Simulation summary

* zinc-blende ZnS (#216): GW (G0W0 from PBE) calculated band gap 3.38 eV; vs lab value: band gap = 3.6 eV (sphalerite, at Γ)
* ScInN2 (#166), (11-20) in-plane biaxial strain of +2%: HSE06+SOC calculated band gap 2.86 eV
* W2NbCrN4 (#156), (0001) in-plane biaxial strain of +2%: AM05 calculated band gap 0.00 eV
* SiP2O7 (#176), (0001) in-plane biaxial strain of +2%: LDA calculated band gap 5.87 eV
* GaAl2N3 (#156), +3% biaxial (0001) strain at constant perpendicular cell length: PBE0@PBE calculated band gap 4.36 eV; vs lab value: GaAl2N3 (alloy, P63mc): band gap = 4.87 eV (film, optical transmittance and reflectance)
* GaAl2PAs2 (#156), uniaxial strain ε = -1.5% along [0001]: r2SCAN calculated band gap 1.68 eV
* PtPdF8 (#5), uniaxial strain ε = -1% along [100]: HSE06@PBE (remark: doubtful: the step to a band edge, which was taken from another method's bands, may not hold here) calculated band gap 2.27 eV
* Ta2NbWC4 (#187), -3% biaxial (0001) strain at constant perpendicular cell length: PBEsol calculated band gap 0.00 eV
* Au2WS4 (#111), uniaxial strain ε = -3% along [110]: PBE0@PBE calculated band gap 1.86 eV
* Al2PAs (#160), +4.5% biaxial (0001) strain at constant perpendicular cell length: HSE06@PBE calculated band gap 2.09 eV
* GaAl2 (P-3m1), -1.5% uniaxial strain along [0001]: r2SCAN calculated band gap 0.00 eV
* BaSrZrTiO6 (#47): HSE06 calculated band gap 3.68 eV
* MoIrCuAl6 (#107): r2SCAN calculated band gap 0.00 eV
* InTe (#194): LDA (remark: doubtful: the gap is so narrow that the bands may be crossed or inverted) calculated band gap 0.11 eV; vs lab value: InTe (P63/mmc): band gap = 2.1 eV (film, 1 layer, scanning tunnelling spectroscopy)
* ReO3-type WO3, (001) in-plane biaxial strain of -1%: HSE06 calculated band gap 1.61 eV; vs lab value: unstrained WO3 (P21/c): band gap = 2.7 eV (indirect)
* In4S3Se3 (#10): HSE06+D3(BJ)-ATM calculated band gap 0.88 eV
* TaVO5 (#129): PBE calculated band gap 1.77 eV
* alpha-SnSe (Pnma), +0.5% uniaxial strain along [100]: rev-vdW-DF2 (remark: doubtful: the k-points may have missed a band edge, or a crossing of bands) calculated band gap 0.61 eV; vs lab value: unstrained SnSe (orthorhombic Pnma layered): band gap = 0.94 eV (powder, 300 K, diffuse reflectance)
* BaInO2I (#63): optB88-vdW calculated band gap 2.45 eV
* Y3In2Al2GaN8 (#8), uniaxial strain ε = +1.2% along [100]: AM05 calculated band gap 1.21 eV
* Ti3NbO8 (#10), (100) in-plane biaxial strain of -3%: rVV10 calculated band gap 0.00 eV
* PbSnSSe (Pm): GW (G0W0 from PBE) calculated band gap 0.82 eV
* grattarolaite (Fe3PO7) (R3m), -1.5% biaxial strain in the (0001) plane: PBEsol (remark: not the ground state; doubtful: the gap is so narrow that the bands may be crossed or inverted) calculated band gap 0.14 eV
* rutile GeO2, Pnnm starting model: HSE06@PBE calculated band gap 3.15 eV; vs lab value: band gap = 4.68 eV (rutile)